Computed values

AgGaSe2 in P42/m, on the lattice of AuGaSe2 by DD-PBE0 -> calculated E<sub>g</sub> 3.50 eV [observed: unstrained AgGaSe2 (I-42d): band gap 1.79 eV]
In<sub>4</sub>NAs<sub>3</sub> in R3m, No. 160 by r²SCAN -> calculated E<sub>g</sub> 0.00 eV
Ag<sub>2</sub>MgHgF<sub>6</sub> in R3, No. 146, at the lattice parameters of Na<sub>2</sub>MgHgF<sub>6</sub> by rev-vdW-DF2 -> calculated E<sub>g</sub> 0.90 eV
Sc2TiAl in Fm-3m by r²SCAN -> calculated E<sub>g</sub> 0.00 eV
KSnH in Ama2, No. 40, -3% (001) biaxial strain by N12-SX (remark: doubtful: the cells may differ in a second way, such as a distortion that only some of them made, so their differences needn't come from the stated change) -> calculated E<sub>g</sub> 1.42 eV
LaV<sub>2</sub>Si<sub>2</sub>C in P4/mmm, No. 123 by OFR2 -> calculated E<sub>g</sub> 0.00 eV
Co<sub>2</sub>AgAl in Fmmm, No. 69 by GGA-PBEsol (remark: doubtful: it relaxed to a cell whose proportions differ from the given one's by over 8%) -> calculated E<sub>g</sub> 0.00 eV
LaCuO<sub>2</sub> in P6<sub>3</sub>/mmc, No. 194, +0.5% (0001) biaxial strain by GGA-PBEsol -> calculated E<sub>g</sub> 2.35 eV
ReNi<sub>5</sub> in Cmmm, No. 65 by HISS -> calculated E<sub>g</sub> 0.00 eV
BeCu2SnSe4 in I-42m, on the lattice of BeCu2SnS4 by WC -> calculated E<sub>g</sub> 0.00 eV
Pb<sub>5</sub>SnS<sub>4</sub>Se<sub>2</sub> in P-3m1, No. 164, +2.4% (11-20) biaxial strain by HSE -> calculated E<sub>g</sub> 0.54 eV
2H-YCuO2 in P63/mmc, -0.8% biaxial strain in the (10-10) plane by LAK -> calculated E<sub>g</sub> 2.99 eV [observed: unstrained YCuO2 (phase not stated): optical gap 3.5 eV]
ZnSe in Fm-3m, No. 225 by rMGGAC -> calculated E<sub>g</sub> 0.00 eV [observed: ZnSe (F-43m): band gap 2.67 eV (300 K, direct)]
Bi<sub>2</sub>Te<sub>2</sub>O<sub>7</sub> in C2/m, No. 12, uniaxial strain ∥ [100]: +2%, transverse dimensions constant by LAK -> calculated E<sub>g</sub> 3.14 eV
SrHg<sub>2</sub>Al<sub>2</sub> in I4/mmm, No. 139 by HSE12s -> calculated E<sub>g</sub> 0.00 eV
RuAg<sub>3</sub> in P-6m2, No. 187, at the lattice parameters of RuRh<sub>3</sub> by WC -> calculated E<sub>g</sub> 0.00 eV
Sr<sub>6</sub>S<sub>5</sub>Se in C2/m, No. 12, +2.25% biaxial strain in (001), no Poisson relaxation by DSH -> calculated E<sub>g</sub> 4.29 eV
Sb<sub>3</sub>InSe<sub>2</sub>S<sub>2</sub>Te<sub>2</sub> in Cm, No. 8 by rVV10 -> calculated E<sub>g</sub> 0.31 eV
LaHfGa<sub>2</sub> in Cmmm, No. 65 by vdW-DF2 -> calculated E<sub>g</sub> 0.00 eV
HfTi<sub>2</sub>Au<sub>2</sub>NiAl<sub>3</sub> in Amm2, No. 38, at the lattice parameters of HfTi<sub>2</sub>Rh<sub>2</sub>NiAl<sub>3</sub> by r²SCAN -> calculated E<sub>g</sub> 0.00 eV
Rh<sub>2</sub>CuAl in I4/mmm, No. 139, at the lattice parameters of Pt<sub>2</sub>CuAl by PBEsol+SOC -> calculated E<sub>g</sub> 0.00 eV
MgSe in P42/mnm by LDA (VWN) -> calculated E<sub>g</sub> 2.35 eV [observed: MgSe (zinc blende, F-43m): band gap 4.05 eV (300 K)]
Fr<sub>2</sub>AgAsCl<sub>6</sub> in Fm-3m, No. 225, +2.4% (001) biaxial strain by r²SCAN+rVV10 -> calculated E<sub>g</sub> 1.34 eV
YAgSn in F-43m, No. 216 by PBEsol+SOC -> calculated E<sub>g</sub> 0.00 eV
MoCl6 in P-31m, at 2 GPa by optB86b-vdW -> calculated E<sub>g</sub> 0.78 eV
Al<sub>4</sub>CS<sub>2</sub>O<sub>2</sub> in Cmc2<sub>1</sub>, No. 36 by HSE -> calculated E<sub>g</sub> 2.65 eV
Hf3TiC2Ge2 in P3m1 by optB88-vdW -> calculated E<sub>g</sub> 0.00 eV
CaSr<sub>2</sub>As<sub>2</sub> in P-3m1, No. 164 by HSEsol -> calculated E<sub>g</sub> 1.10 eV
NaTi2BiO6 in R3 by WC -> calculated E<sub>g</sub> 2.74 eV [observed: Bi0.5Na0.5TiO3 (rhombohedral perovskite, R3c): band gap 3.3 eV]
LaAuSe<sub>2</sub> in C2/m, No. 12, at the lattice parameters of LaAuS<sub>2</sub> by v2-sregTM -> calculated E<sub>g</sub> 1.31 eV
LaSc2Ga2N5 in R-3m, on the lattice of YSc2Ga2N5 by GW (G₀W₀@r²SCAN) -> calculated E<sub>g</sub> 0.46 eV
NbRhGe in F-43m, No. 216 by revM11 -> calculated E<sub>g</sub> 5.86 eV